tetragonal Sr₅Pb₃ (space group I4/mcm) (temperature: 300, doping: 20) was studied in scattering in proportion to the density of states in r2SCAN with spin-orbit coupling, where its n-type Seebeck coefficient S (n = 10²⁰ cm⁻³, T = 300 K, scattering rate ∝ DOS) equals -94 μV K⁻¹ and its Seebeck coefficient at room temperature and a hole concentration of 10²⁰ cm⁻³ (scattering rate proportional to the DOS) equals -91 μV K⁻¹.
Within the study of doping limits (r2SCAN+rVV10, against HSE06's band edges), tetragonal Cu₂InBSe₄ (space group I4̄2m) is found to have a p-type pinning level E_pin − E_VBM of -0.50 eV and an E_CBM − E_pin for n-type doping of 0.44 eV.
Within the study of doping limits (r2SCAN, against HSE06's band edges), orthorhombic BaCu₂Se₂ (space group Pnma) is found to have an E_CBM − E_pin for n-type doping of 1.28 eV and a p-type pinning level E_pin − E_VBM of -0.60 eV.
Within r2SCAN+rVV10, CdZnTe2 (space group P-4m2) is found to have a rigidity modulus of 18 GPa and an elastic modulus of 48 GPa.
Within r2SCAN, the (210) surface of ScNi2Ga (space group Fm-3m) (no spin) is found to have a surface energy of 1.83 J m⁻².
Within r2SCAN+rVV10, trigonal Gd₂PI₂ (space group P3̄m1) is found to have a rigidity modulus of 18 GPa and an elastic modulus of 44 GPa.
The (013) surface of Nd2Ni2Al (space group Immm) (no spin) was studied in r2SCAN, where its surface energy equals 1.20 J m⁻².
The (010) surface of RhTa11N12 (space group C2) was studied in r2SCAN, where its surface energy equals 2.28 J m⁻².
Within r2SCAN, rhombohedral BaSn₂P₂ (space group R3̄m) is found to have a mass per unit volume of 5.20 g/cm3, a signed distance to the hull of all other phases (positive above) of 25 meV per atom and an E_coh of 3.65 eV/atom.
tetragonal Zr₂CuSb₃ (space group P4̄m2) was studied in r2SCAN+rVV10, where its cell volume per atom equals 21.9 A^3/atom. As measured, Zr2CuSb3 (P-4m2) has a volume of 22.51 Å³/atom (diffraction).
NaBa7W8O32 (space group I-4) was studied in B3LYP, where its theoretical energy gap equals 0.00 eV.
Within a search for surface states (r2SCAN), pyrite PtN₂ (remark: a learned potential puts a cut that couldn't be used 0.27 J/m² lower) is found to have a theoretical surface electronic gap from a semilocal exchange-correlation functional of 0.00 eV.